Computed values

Formula, Symmetry, measured, Theory, Formation energy per atom [eV per atom]
tetragonal Y2InGe2, "P4/mbm, No. 127", -, DFT (r2SCAN), -0.81
hexagonal YZrN, "P-6m2, No. 187", -, DFT (r2SCAN), -1.19
SnO, Pca21, SnO (P4/nmm): formation enthalpy -67.7 kcal/mol (291 K), r²SCAN+rVV10, -1.41
Sr5TaN5, Pbcm, -, DFT (r2SCAN), -1.13
hexagonal ruthenium diboride, "P6/mmm, No. 191", -, DFT (r2SCAN), 0.16
tetragonal calcium wolframate, "I4_1/a, No. 88", "formation enthalpy -1645.2 kJ/mol, or -2.8419 eV/atom (scheelite, 298.15 K)", DFT (r2SCAN), -2.88
orthorhombic CuPtO2, "Pmna, No. 53", -, DFT (r2SCAN), -0.67
hexagonal Zr2GeTe, "P6_3/mmc, No. 194", -, DFT (r2SCAN), -1.02
cubic Cd3ZnSe4, "P-43m, No. 215", -, hybrid DFT (HSE06), -0.78
monoclinic As16S17, "P2, No. 3", -, r²SCAN+rVV10, -0.14
hexagonal Sc2MnNi3, "P6_3/mmc, No. 194", -, DFT (r2SCAN), -0.43
monoclinic LaCO, "C2/m, No. 12", formation enthalpy -1339 kJ/mol for La2O2C2 (CO equilibrium pressure over La2O3 + C), DFT (r2SCAN), -2.13